First-principles data

SevenNet-0 (machine-learned potential) predicts that CaAl2Si2 in P-3m1 (+1% biaxial strain in the (0001) plane) has a volume of 22 Å³/atom. Experimentally, unstrained CaAl2Si2 (P-3m1) has a volume of 21.11 Å³/atom (diffraction).
RPBE gives YNi2B2C in I4/mmm a volume of 11 Å³/atom.
PET-OMAD-S (machine-learned potential) gives CsPbSnI5 in Fmmm (+0.5% uniaxial strain along [010]) a volume of 39 Å³/atom.
DFT-PBE gives Y<sub>2</sub>Ga<sub>2</sub>AlN<sub>5</sub> in I-4m2 a volume of 14 Å³/atom.
DFT-r2SCAN predicts that GeSi<sub>2</sub>N<sub>4</sub> in R3m (at 16 GPa) has a volume of 8 Å³/atom.
PET-OMat-S (machine-learned potential) gives SnWO<sub>5</sub> in Pm a volume of 14 Å³/atom.
DFT-PBEsol gives NaLaZr<sub>2</sub>O<sub>6</sub> in Imm2 a volume of 13 Å³/atom.
PET-OMAD-S (machine-learned potential) predicts that LiRhPdBi in F-43m has a volume of 16 Å³/atom.